compound & symmetry & case & method & remark & ionization potential [eV] & experiment \\
\hline
ordered Zr$_{0.75}$Ti$_{0.25}$Se$_{2}$ & #25 & ultrathin sheet, 2-layer & LDA & doubtful & 5.64 & - \\
WSSe & - & ultrathin sheet & PBE & doubtful & 5.81 & - \\
HfSnSe2S2 & - & sheet & RPBE & - & 6.12 & - \\
ordered WS$_{1.5}$Se$_{0.5}$ & #6 & ultrathin sheet, layer count 1 & HSE06@PBE & - & 5.71 & - \\
Cu$_{2}$InAlO$_{4}$ (copper indium aluminum oxide) & #164 & (10$\bar{1}$0) surface plane, film thickness 5.3 Å & PBEsol & - & 5.03 & - \\
Ga2AlPAs2 & I-4m2 & (100) surface, 5.9 Å film & PBEsol & - & 5.22 & - \\
ordered Ge$_{0.4}$Si$_{0.6}$(110) surface & #12 & H-terminated 7.7 Å slab & HSE06 & - & 5.28 & - \\
In$_{2}$GaAs$_{2}$Sb(100) surface & #44 & film thickness 8.6 Å & PBEsol & - & 4.86 & - \\
MoSeTe & R3m & sheet, 3 layers & rVV10 & doubtful & 5.56 & - \\
rock-salt LiCl & Fm-3m & (110) surface, 3.6 Å film & HSE06@PBE & - & 8.12 & - \\
ordered Hf$_{0.5}$Ti$_{0.5}$O$_{2}$(010) surface & #11 & film thickness 3.8 Å & PBEsol & - & 7.61 & - \\
M'-YTaO$_{4}$(010) surface & #13 & film thickness 5.4 Å & PBEsol & - & 7.69 & - \\
Cu2O & Pn-3m & (111) surface, 7.3 Å film & LDA & - & 4.82 & ionisation energy 5.62 eV (cuprite, simple cubic, (111) face, 300 K, photoemission with 6 eV laser light) \\
RbLuOS(11$\bar{2}$0) surface & #160 & film thickness 5.5 Å & PBE+D3(BJ) & - & 4.21 & - \\
In4Se3S & C2/m & sheet, 1 layer & PBEsol+D3 & doubtful & 6.04 & - \\
Mg2PCl & P-6m2 & (11-20) surface, 9.0 Å film & HSE06@PBE & - & 5.54 & - \\